Computed values

When La6ReO12 [No. 148] is calculated with DFT-r2SCAN, the mean atomic volume is 16.0 A^3/atom.

We ran r2SCAN+rVV10 on Ca2YAgAsBr5 [P3m1] and found that its mean atomic volume is 29.5 A^3/atom.

We ran DFT-r2SCAN on BiTaO4 [No. 13] and found that its mean atomic volume is 13.3 A^3/atom. In experiments on BiTaO4 (Pnna), the volume is 13.72 Å³/atom (diffraction).

When TlMg12Zn3Se16 [I-43m] is calculated with DFT-r2SCAN, the mean atomic volume is 26.1 A^3/atom.

We ran rev-vdW-DF2 on Al2ZrTe4 [R3m] and found that its mean atomic volume is 29.9 A^3/atom.

When Bi2SbSe3 [P-3m1] is calculated with r2SCAN+rVV10, the mean atomic volume is 29.6 A^3/atom.

When AcCu3 [Pnma] is calculated with r2SCAN+rVV10, the mean atomic volume is 18.4 A^3/atom.

When Pd2SbTe2 [No. 194] is calculated with r2SCAN+rVV10, the mean atomic volume is 23.0 A^3/atom.

We ran DFT-r2SCAN on MoO3 [No. 197] and found that its mean atomic volume is 13.4 A^3/atom. In the lab, MoO3 (Pnma) shows a volume of 12.69 Å³/atom (diffraction).

We ran DFT-r2SCAN on Ba3Y2O5F2 [No. 139] and found that its mean atomic volume is 18.1 A^3/atom.

We ran DFT-r2SCAN on Pt7Si2Bi [No. 139] and found that its mean atomic volume is 16.4 A^3/atom.

We ran DFT-HSE06 on body-centered tetragonal ZnO and found that its mean atomic volume is 12.5 A^3/atom. In experiments on ZnO (P63mc), the volume is 11.90 Å³/atom (298 K, diffraction).